{"formula": "NaYRh4B4", "sg": "F222", "xc": "DFT-r2SCAN", "V/N [A^3/atom]": 14.1}
{"formula": "calcium hafnium oxide (CaHfO3)", "sg": "R-3", "xc": "DFT-PBE", "V/N [A^3/atom]": 13.8}
{"formula": "ZrS2Br2", "sg": "C2/m", "xc": "r²SCAN+rVV10", "V/N [A^3/atom]": 26.3}
{"formula": "Ba4CoTaO8", "sg": "Cmmm", "xc": "r²SCAN+U", "V/N [A^3/atom]": 15.8}
{"formula": "Li2MnO2", "sg": "Immm", "xc": "DFT-PBE", "V/N [A^3/atom]": 10.0, "measured": "Li2MnO2 (P-3m1): volume = 9.38 Å³/atom (diffraction)"}
{"formula": "SrTiF5", "sg": "P2_1/c", "xc": "DFT-r2SCAN", "V/N [A^3/atom]": 16.1}
{"formula": "Tl2HgI4", "sg": "P2_1", "xc": "r²SCAN+rVV10", "V/N [A^3/atom]": 40.0}
{"formula": "SmMg3Rh4", "sg": "P4/mmm", "xc": "DFT-r2SCAN", "V/N [A^3/atom]": 16.3}
{"formula": "B2 ScPt", "xc": "DFT-PBE", "V/N [A^3/atom]": 18.0, "measured": "volume = 17.45 Å³/atom (diffraction)"}
{"formula": "Ca4CoO5", "sg": "I4/m", "xc": "r²SCAN+U+rVV10", "V/N [A^3/atom]": 12.8}
{"formula": "VReO6", "sg": "P21", "xc": "r²SCAN+rVV10", "V/N [A^3/atom]": 11.9}
{"formula": "Na2SbBr5", "sg": "C2", "xc": "r²SCAN+rVV10", "V/N [A^3/atom]": 31.2}